Ni₃P₂ (#115), uniaxial strain ε = +3% along [100]
functional: SevenNet-l3i5 (machine-learned potential)
energy relative to the unstrained cell: 2.733 meV/atom
uniaxial stress, positive in tension: 2.489 GPa

V₆GaIr (#200)
functional: r2SCAN
energy of formation: -0.41 eV/atom

ordered GaTe₀.₁₂₅Se₀.₅S₀.₃₇₅ (#156), (0001) in-plane biaxial strain of -2.4%
functional: evGW0@r²SCAN
calculated smallest direct gap: 1.524 eV

ordered Mg₀.₅Cd₀.₅Cl (#12)
functional: rVV10
shortest distance from Cd to another atom: 3.605 Å

YFeO₃ (#167)
functional: PET-OMat-S (machine-learned potential)
remark: without LO-TO splitting
top optical phonon: 634 cm-1

CuInSe2 (Ima2), Ima2 order
functional: PET-OMat-S (machine-learned potential)
energy of formation: -0.41 eV/atom
experiment: CuInSe2 (I-42d): formation enthalpy = -200 kJ/mol

Hf2Pt3Cu3 (Pmmm), at 4.5 GPa
functional: PBEsol
volume: 14.6 Å³/atom

AgAlSiS₄ (#82)
functional: HSE06
lattice constant a: 5.748 Å
lattice constant c: 9.428 Å
density: 3.104 g/cm³
mean distance to the nearest neighbour: 2.209 Å

Ba₂HfGeO₆ (#123)
functional: PBEsol
volume: 13.0 Å³/atom

Nb₂Cu₃ (#139)
functional: v2-sregTM
density of states within about 0.2 eV of the Fermi level: 0.652 states/eV per atom

Mg₂SiO₄ (#164), (0001) in-plane biaxial strain of -2.4%
functional: PBEsol
hole mass (harmonic mean over directions): 3.415 m_e
energy relative to the unstrained cell: 9.889 meV/atom
mean in-plane stress, positive in tension: -6.306 GPa

Hf₂NbS₅Te (#8)
functional: r2SCAN
density of states within about 0.2 eV of the Fermi level: 0.372 states/eV per atom

COS (#160)
functional: HSE06+D3
lattice constant a: 6.354 Å
lattice constant c: 5.883 Å
density: 1.454 g/cm³
mean distance to the nearest neighbour: 1.290 Å
experiment: a = 6.21, c = 5.87 Å (F0_2, below 135 K)

ordered PbSnS₀.₅Te₁.₂₅Se₀.₂₅ (#10)
functional: r2SCAN
volume: 30.8 Å³/atom

IrAsO₂F₆ (#65)
functional: rev-vdW-DF2
energy of formation: -1.23 eV/atom

RuPd₄PtSi₃ (#38)
functional: N12
density of states within about 0.2 eV of the Fermi level: 0.416 states/eV per atom

SrCaZr₃O₈ (#8)
functional: r²SCAN+rVV10
volume: 14.7 Å³/atom

SrNa₂S₂ (#164)
functional: PET-OMAD-S (machine-learned potential)
volume: 24.2 Å³/atom

C₅FeO₅ (#15)
functional: PET-OMAD-S+D3(BJ) (machine-learned potential)
remark: without LO-TO splitting
top optical phonon: 2095 cm-1
experiment: highest zone-centre phonon = 2116 cm⁻¹ (120 K, Raman spectroscopy)

SiCP₂ (#4)
functional: r2SCAN
density: 2.939 g/cm³
mean distance to the nearest neighbour: 1.871 Å
lattice constant a: 6.657 Å
lattice constant b: 5.605 Å
lattice constant c: 6.928 Å
β of the conventional cell: 116.8 °

ordered In₀.₂Al₀.₄Ga₀.₄Sb (#1)
functional: PBEsol
energy of formation: -0.10 eV/atom

Ta5Rh (Cmmm)
functional: LDA
density of states within about 0.2 eV of the Fermi level: 0.743 states/eV per atom

ZrWSnS6 (P3m1)
functional: optPBE-vdW
calculated band gap: 0.00 eV

ZnSn₂Se₃ (#71)
functional: PET-OMat-S (machine-learned potential)
energy of formation: -0.40 eV/atom

InB₃N₄ (#38), (010) in-plane biaxial strain of -0.75%
functional: TPSS
calculated smallest direct gap: 0.420 eV

LaAlS3 (R-3c)
functional: PBEsol
volume: 19.9 Å³/atom

Sc2YAlN4 (Cmm2)
functional: HLE17
hole mass (harmonic mean over directions): 0.614 m_e

C8H9IN2O3 (P-1)
functional: rVV10
remark: doubtful
mean electron mass: 3.19 m_e

CuGa₄MnSe₈ (#160)
functional: r2SCAN
density of states within about 0.4 eV of the Fermi level: 0.167 states/eV per atom
spin polarisation near the Fermi level: 78.50 %
largest spin moment on one atom: 4.050 μB

Cu₂ZnSiO₄ (#12)
functional: GAM
mean electron mass: 0.47 m_e

NaCuSe (#194)
functional: HSE06
calculated smallest direct gap: 1.184 eV

LiMgCu₁₂Al₂ (#44)
functional: optB86b-vdW
calculated band gap: 0.00 eV